Crystal, Space group, Case, Theory, Volume [Å³/atom], lab value
RbFeO2, P6322, -, r2SCAN+U, 17.2, "RbFeO2 (Pbca): volume = 16.86 Å³/atom (298 K, diffraction)"
Rb2CuCrCl6, "Fm-3m, #225", -, GGA-PBE, 24.3, -
LiGaO2, "P41212, #92", -, r²SCAN, 11.1, LiGaO2 (Pna21): volume = 10.75 Å³/atom (diffraction)
Cs6Fe2O5, C2/m, -, r2SCAN+rVV10, 24.9, -
Mn4AsBr5, "C2/m, #12", -, HSE06+D3, 23.4, -
Hf2TeO6, C2/c, -, r2SCAN+rVV10, 12.5, -
Na3Sr2IrO6, "C2/m, #12", -, r²SCAN, 14.0, -
CaNiSi5, "P4mm, #99", -, r²SCAN, 16.3, -
WIr2B3, "P-6m2, #187", no spin, r²SCAN, 10.9, -
Ba3Tm4O9, "R3, #146", -, r²SCAN, 16.3, volume = 16.51 Å³/atom (diffraction)
CrO3, "P-1, #2", -, r2SCAN+rVV10, 12.2, CrO3 (Ama2): volume = 14.71 Å³/atom (diffraction)
Ta3NbO8, C2, -, r²SCAN, 11.5, -
NaPt2BeB, "Fdd2, #43", -, GGA-PBE, 15.5, -
MnP-type PdSi, "Pnma, #62", -, GGA-PBE, 15.1, volume = 14.65 Å³/atom (diffraction)
CuCrCl4, "P1, #1", -, r²SCAN, 24.5, -
TiO, "Pm-3m, #221", -, GGA-PBE, 11.3, TiO (Fm-3m): volume = 9.89 Å³/atom (diffraction)